First-principles data

## monoclinic CuCo2AlO4 in C2/m
PET-OMAD-S (machine-learned potential) results
remark: without LO-TO splitting
highest-frequency Γ mode without LO–TO splitting: 620 cm^-1

## CuPt-ordered In0.5Ga0.5P, under an applied pressure of 1.5 GPa
PET-OMat-S+D3(BJ) (machine-learned potential) results
remark: without LO-TO splitting
highest-frequency Γ mode without LO–TO splitting: 363 cm^-1
measured: In0.5Ga0.5P (alloy, F-43m) at ambient pressure: highest zone-centre phonon = 372 cm⁻¹ (infrared transmission)

## CuPt-type In0.5Ga0.5As, (0001) in-plane biaxial strain of +2.4%
GGA-PBE results
remark: without LO-TO splitting
highest-frequency Γ mode without LO–TO splitting: 231 cm^-1

## tetragonal PbTiO3 in P4mm, (001) in-plane biaxial strain of +1.6%
GGA-PBEsol results
remark: without LO-TO splitting
highest-frequency Γ mode without LO–TO splitting: 615 cm^-1
measured: unstrained PbTiO3 (tetragonal, P4mm): highest zone-centre phonon = 794 cm⁻¹ (single crystal, A1(LO3) mode, Raman)

## trigonal NbSi3C4 in P3m1
GFN1-xTB (tight binding) results
remark: without LO-TO splitting
highest-frequency Γ mode without LO–TO splitting: 798 cm^-1

## tetragonal Pb4SnS3Se2 in I4mm
PET-OMat-S (machine-learned potential) results
remark: without LO-TO splitting
highest-frequency Γ mode without LO–TO splitting: 200 cm^-1

## MgCuSSe in P3m1
GGA-PBE results
remark: without LO-TO splitting
highest-frequency Γ mode without LO–TO splitting: 358 cm^-1

## SnHfO4 in Cmmm
GGA-PBE results
remark: without LO-TO splitting
highest-frequency Γ mode without LO–TO splitting: 738 cm^-1

## cubic CuGaSi in F-43m, lattice parameters set to AgGaSi values
PET-OMat-S (machine-learned potential) results
remark: without LO-TO splitting
highest-frequency Γ mode without LO–TO splitting: 178 cm^-1

## S in P3221
PBEsol+D3 results
remark: without LO-TO splitting
highest-frequency Γ mode without LO–TO splitting: 489 cm^-1
measured: S (orthorhombic (rhombic), Fddd): highest zone-centre phonon = 473 cm⁻¹ (polycrystal, 300 K, Raman-active Ag internal mode, Raman scattering)

## HfSiO4 in Cmmm, +2.4% biaxial strain in the (001) plane
PET-MAD-S 1.6 (machine-learned potential) results
remark: without LO-TO splitting
highest-frequency Γ mode without LO–TO splitting: 826 cm^-1
measured: unstrained HfSiO4 (I41/amd): highest zone-centre phonon = 1018 cm⁻¹ (Raman spectroscopy)

## orthorhombic MgW in Cmmm, +1.5% equibiaxial strain in (001), other strain components zero
PET-OMAD-S (machine-learned potential) results
remark: without LO-TO splitting
highest-frequency Γ mode without LO–TO splitting: 277 cm^-1

## hexagonal Pd2Si in P-62m
r²SCAN results
remark: without LO-TO splitting
highest-frequency Γ mode without LO–TO splitting: 358 cm^-1

## trigonal ordered AlAs0.5Sb0.5 in P3m1, +2% uniaxial deformation along [1-100]
r²SCAN results
remark: without LO-TO splitting
highest-frequency Γ mode without LO–TO splitting: 364 cm^-1

## trigonal Zn3S2Se in P3m1
GGA-PBEsol results
remark: without LO-TO splitting
highest-frequency Γ mode without LO–TO splitting: 334 cm^-1

## Sn2Pt2S7Se in Cm
PET-OMAD-S (machine-learned potential) results
remark: without LO-TO splitting
highest-frequency Γ mode without LO–TO splitting: 328 cm^-1

## gamma-In2S3, +2% equibiaxial strain in (0001), other strain components zero
PBE+D3(BJ) results
remark: without LO-TO splitting
highest-frequency Γ mode without LO–TO splitting: 276 cm^-1
measured: unstrained In2S3 (tetragonal defect spinel, I41/amd): highest zone-centre phonon = 367 cm⁻¹ (Raman scattering)

## orthorhombic SiC in Amm2
GGA-PBEsol results
remark: without LO-TO splitting
highest-frequency Γ mode without LO–TO splitting: 887 cm^-1
measured: SiC (3-layer polytype, F-43m): highest zone-centre phonon = 795 cm⁻¹ (Raman)

## tetragonal ordered Sr0.5Ba0.5HfO3 in P4/mmm
GGA-PBE results
remark: without LO-TO splitting
highest-frequency Γ mode without LO–TO splitting: 752 cm^-1

## GeSiO4 in Cmmm, -1% uniaxial strain along [100]
GGA-PBEsol results
remark: without LO-TO splitting
highest-frequency Γ mode without LO–TO splitting: 882 cm^-1

## rhombohedral SrSc2ZrO6 in R32
GGA-PBEsol results
remark: without LO-TO splitting
highest-frequency Γ mode without LO–TO splitting: 725 cm^-1

## LiBiBr4 in C2/m
MACE-MPA-0+D3(BJ) (machine-learned potential) results
remark: without LO-TO splitting
highest-frequency Γ mode without LO–TO splitting: 250 cm^-1

## zinc-blende ZnSe in F-43m
GGA-PBEsol results
remark: without LO-TO splitting
highest-frequency Γ mode without LO–TO splitting: 211 cm^-1
measured: highest zone-centre phonon = 207 cm⁻¹ (zincblende, Raman scattering)

## rock-salt VC in Fm-3m
GGA-PBEsol results
remark: without LO-TO splitting
highest-frequency Γ mode without LO–TO splitting: 571 cm^-1

## monoclinic ordered Mg0.2Zn0.8O in Cm
SevenNet-l3i5 (machine-learned potential) results
remark: without LO-TO splitting
highest-frequency Γ mode without LO–TO splitting: 547 cm^-1

## InGaN2 in P-4m2
SevenNet-0 (machine-learned potential) results
remark: without LO-TO splitting
highest-frequency Γ mode without LO–TO splitting: 589 cm^-1

## SrSi2 in P4132
GGA-PBE results
remark: without LO-TO splitting
highest-frequency Γ mode without LO–TO splitting: 400 cm^-1

## CoBr2 in P-3m1
r²SCAN+rVV10 results
remark: without LO-TO splitting
highest-frequency Γ mode without LO–TO splitting: 196 cm^-1

## rhombohedral InF3 in R-3c, under an applied pressure of 5 GPa
AM05 results
remark: without LO-TO splitting
highest-frequency Γ mode without LO–TO splitting: 572 cm^-1

## PrAuCd in P63/mmc
PET-OMat-S (machine-learned potential) results
remark: without LO-TO splitting
highest-frequency Γ mode without LO–TO splitting: 140 cm^-1

## C in R-3m, -1% uniaxial strain along [11-20]
rVV10 results
remark: without LO-TO splitting
highest-frequency Γ mode without LO–TO splitting: 1595 cm^-1
measured: unstrained C (diamond, Fd-3m): highest zone-centre phonon = 1332 cm⁻¹ (single crystal, Raman)

## 4H-Ge
DFT-LDA results
remark: without LO-TO splitting
highest-frequency Γ mode without LO–TO splitting: 293 cm^-1
measured: Ge (Fd-3m): highest zone-centre phonon = 301 cm⁻¹ (Raman spectroscopy)